First-principles data

Experiment gives SiO2 (amorphous, fused silica) a band gap of 9.0 eV (298 K).
Q: What does GLLB-SC give for orthorhombic tridymite (SiO₂) [#20]?
A: The calculated VBM–CBM gap is 9.95 eV.

Q: What does DFT (PBE) give for C substituting for N in B2NAs [C2/m] (25% C)?
A: The electronic density of states near the Fermi level (within about 0.4 eV) is 0.161 states/eV per atom.

Q: What does DFT (PBE) give for the (001) surface plane of GeSiO₄ [#14] (7.1 Å thick film)?
A: The mean NN distance is 1.709 Å, the slab thickness between the outermost nuclei is 6.587 Å and the smallest interatomic separation is 1.632 Å.

Q: What does r2SCAN meta-GGA give for IrCuAl₂ [#67]?
A: The electronic density of states near the Fermi level (within about 0.4 eV) is 0.068 states/eV per atom.

Task: estimate the DFT-LDA result for Ge substituting for Sb in a sheet of Bi2Sb2SeTe5 (1 in 4) (remark: doubtful: it includes the strain energy of another functional's geometry).
Answer: substitution energy 0.67 eV

Task: estimate the DFT (PBEsol) result for neutral Al_{Ti} (site 3 of 3) in Ti₄Nb₃Al₉ [#123] (32-atom supercell).
Answer: electronic density of states near the Fermi level (within about 0.4 eV) 0.571 states/eV per atom

Task: estimate the PBE+D3(BJ) result for the (100) surface of In2AlSb3 [I-4m2] (9.1 Å film).
Answer: IP 4.50 eV

Task: estimate the vdW-DF-cx result for the (100) surface plane of In₃PAsSb [#44] (4.4 Å thick film) (remark: doubtful: it includes the strain energy of another functional's geometry).
Answer: surface formation energy 0.53 J/m^2

Experimentally, SnS2 (2H polytype, hexagonal layered, P-3m1) has an electron affinity of 4.16 eV (single crystal, (001) face, 300 K, IPES and XPS secondary electron cut-off).
Q: What does PBE+D3 give for the (001) surface plane of SnS₂ [#227] (10.4 Å thick film)?
A: The CBM depth below vacuum is 5.01 eV.

Measurements on ZrO2 (monoclinic, P21/c) find a smallest direct gap of 5.3 eV (electron energy loss spectroscopy).
Q: What does PBE0@PBE give for ferroelectric orthorhombic ZrO₂?
A: The calculated smallest direct gap is 6.755 eV.

Measurements on ZnO (P63mc) find an ionisation energy of 7.47 eV.
Q: What does PBE+D3(BJ)+U give for the (110) surface plane of zinc-blende ZnO (6.5 Å thick film)?
A: The IP is 6.35 eV.

Task: estimate the DFT (PBEsol) result for a neutral N vacancy in willemite-II Si3N4 [I-43d] (28-atom cell, N-rich).
Answer: formation enthalpy 5.46 eV

Task: estimate the PET-OMat-S (machine-learned potential) result for Cl substituting for B (site 1 of 3) in hP12-WB2 [P63/mmc] (1 in 32).
Answer: substitution energy 5.87 eV

Q: What does HSE06 hybrid DFT give for the (010) surface plane of MgZn₂O₃ [#44] (19.6 Å thick film)?
A: The CBM depth below vacuum is 3.99 eV.

Q: What does DFT (PBEsol) give for a two-dimensional (2D) nanosheet of As₂Te₃?
A: The unit-cell edge length a is 3.977 Å, the b is 10.01 Å and the vertical height h between the lowest and highest atoms is 5.955 Å.

Task: estimate the DFT (PBEsol) result for the (112̄0) surface plane of ZnGeN₂ [#160] (9.7 Å thick film).
Answer: CBM depth below vacuum 5.12 eV

Q: What does r²SCAN+D3(BJ) give for ZnSn₃O₄ [#107]?
A: The cell volume per atom is 16.7 Å3/atom.

Q: What does r2SCAN meta-GGA give for neutral Al_{Cu} in AgCuAl [#44] (27-atom supercell)?
A: The electronic density of states near the Fermi level (within about 0.4 eV) is 0.215 states/eV per atom.

Task: estimate the DFT (PBEsol) result for Al₃NPSb [#8].
Answer: cell volume per atom 18.4 Å3/atom

Q: What does DFT (PBE) give for the (010) surface plane of K₂CuAs [#63] (19.1 Å thick film)?
A: The WF is 2.71 eV.

Q: What does MACE-MPA-0 (machine-learned potential) give for SnCSi₆ [#6]?
A: The cell volume per atom is 19.4 Å3/atom.

Q: What does RPBE give for a slab cut parallel to the (100) plane of TiAl₃ (t ≈ 10 Å, outermost Al atoms replaced with Ag)?
A: The magnetic moment per atom is 0.12 μB per atom.

Experimentally, Ir (Fm-3m) has a Poisson's ratio of 0.26 (fcc, 298 K, annealed), a longitudinal speed of sound of 5.32 km/s (polycrystal), a transverse speed of sound of 3050 m/s (fcc) and a Debye temperature of 425 K (A1).
Task: estimate the DFT-LDA result for fcc Ir.
Answer: Poisson's ratio from the Hill-averaged bulk and shear moduli 0.246, longitudinal wave velocity of the polycrystalline aggregate 5.478 km s⁻¹, transverse sound velocity vt of the polycrystalline aggregate 3.178 km s⁻¹ and Debye characteristic temperature from elastic data 437.1 K

Q: What does rVV10 give for a sheet of GaS [R-3m] (2 layers)?
A: The CBM depth below vacuum is 4.42 eV.